Computed values

Crystal; Space group; System; Functional; Remark; Result; observed
Au; -; film with its surfaces parallel to the (111) planes, about 12 Å thick, with Fe for the outermost Au; AM05; -; net moment 1.3 μB per atom; -
hexagonal GeO2; -; -; rigid-ion Morse (force field); -; volume 17 Å³ per atom; volume = 13.53 Å³/atom (diffraction)
SnGe5N8; I-4, No. 82; -; DFT (PBEsol); -; "shear modulus (Hill average) 83.08 GPa; Young's modulus (Hill average) 213.7 GPa; highest zone-centre vibration of the computed cell 837.0 cm⁻¹; energy of mixing from Sn3N4 and Ge3N4 in the I-43d structure 27.41 meV/atom; Poisson's ratio (Hill average) 0.286; Vickers hardness (empirical estimate) 12.55 GPa"; -
ReAgO4 scheelite; -; (001) surface plane, 8.7 Å film; DFT (PBE); -; "mean distance to the nearest neighbour 1.875 Å; distance between the film's outermost nuclei 7.896 Å; shortest distance between two atoms 1.731 Å"; -
ThGaSi; I-4m2; -; r2SCAN+D3(BJ)-ATM; -; energy of formation -0.7 eV per atom; -
SnHfS2Se2; P3m1, No. 156; Bi on the Sn site, 1 in 4; LDA+U; doubtful; "net spin moment of the cell 0.414 μB; largest spin moment on one atom 0.042 μB"; -
In2Te3; -; two-dimensional (2D) nanosheet; DFT (PBE); -; computed band gap 0.0 eV; -
SrMgSe2; P4/mmm; (110) surface, 14.8 Å film; HSE06@PBE; -; electron affinity 3.2 eV; -
Pb2SeTe; R-3m, No. 166; -; DFT (PBE); -; volume 33 Å³ per atom; -
Rh2YSi2; I4/mmm, No. 139; Au on the Rh site, 1 in 10; rSCAN; -; density of states within about 0.4 eV of the Fermi level 0.447 states/eV per atom; -
ZnCdO2; P-4m2; -; WC; -; "shear modulus (Hill average) 19.78 GPa; Young's modulus (Hill average) 56.36 GPa; energy of mixing from CdO and ZnO in the F-43m structure 25.62 meV/atom; Poisson's ratio (Hill average) 0.425; longitudinal speed of sound in a polycrystal 4.903 km/s; transverse speed of sound in a polycrystal 1.773 km/s"; -
vacancy-ordered double perovskite SnRb2Cl6; Fm-3m, No. 225; Ga on the Sn site, 1 in 4; PBE+D3(BJ); -; "computed widest gap near the Fermi level 2.535 eV; computed gap between filled and empty levels 0.000 eV"; undoped SnRb2Cl6 (Fm-3m): optical gap = 4.42 eV (powder, diffuse reflectance)
Pt2Mo2SSe4Te3; Pm, No. 6; -; rev-vdW-DF2; -; "mean distance from Mo to its 6 nearest neighbours 2.639 Å; mean distance from Pt to its 6 nearest neighbours 2.609 Å"; -
HfSn3S6Se2; -; sheet; rev-vdW-DF2; doubtful: it includes the strain energy of another functional's geometry; energy of formation -0.6 eV per atom; -
zinc-blende SiGe; F-43m; (110) surface, 9.8 Å film, hydrogen-capped; HSE06@PBE; -; ionization potential 4.8 eV; -
VSeTe; P-3m1; sheet, 2 layers; DFT-LDA; -; net moment 0.2 μB per atom; -